Calculated properties

According to r2SCAN+rVV10, K2PuSe3 (C2/m) has a mean atomic volume of 30.5 A^3/atom.

According to DFT-r2SCAN, Ga$_{12}$PtCa$_2$ (P4/mmm, No. 123) has a mean atomic volume of 19.3 A^3/atom.

At the DFT-r2SCAN level, FeSrN$_3$ (Cmcm, No. 63) shows a mean atomic volume of 13.8 A^3/atom.

At the r2SCAN+rVV10 level, C$_{14}$H$_{10}$N$_4$O$_4$ (P$\bar{1}$, No. 2) shows a mean atomic volume of 10.0 A^3/atom. In the lab, C14H10N4O4 (P-1) shows a volume of 10.53 Å³/atom (298 K, diffraction).

According to r2SCAN+rVV10, AuLiI$_6$ (P$\bar{1}$, No. 2) has a mean atomic volume of 41.2 A^3/atom.

According to DFT-r2SCAN, Cr$_2$ZnBaO$_8$ (R$\bar{3}$, No. 148) has a mean atomic volume of 13.3 A^3/atom.

According to DFT-r2SCAN, Al$_2$TiHf (P4/mmm, No. 123) has a mean atomic volume of 17.4 A^3/atom.

At the DFT-r2SCAN level, Al$_4$TiSc$_5$ (P4/mmm, No. 123) shows a mean atomic volume of 19.6 A^3/atom.

According to r2SCAN+rVV10, C22H24Cd2N6O14 (P-1) has a mean atomic volume of 9.4 A^3/atom.

According to DFT-r2SCAN, Ti$_2$ZrScAs$_2$ (I4mm, No. 107) has a mean atomic volume of 17.8 A^3/atom.

According to r2SCAN+rVV10, Ca8AsP3I4 (R-3m) has a mean atomic volume of 29.5 A^3/atom.

According to DFT-r2SCAN, Rh$_6$SrGeSb$_3$ (P$\bar{6}$m2, No. 187) has a mean atomic volume of 17.7 A^3/atom.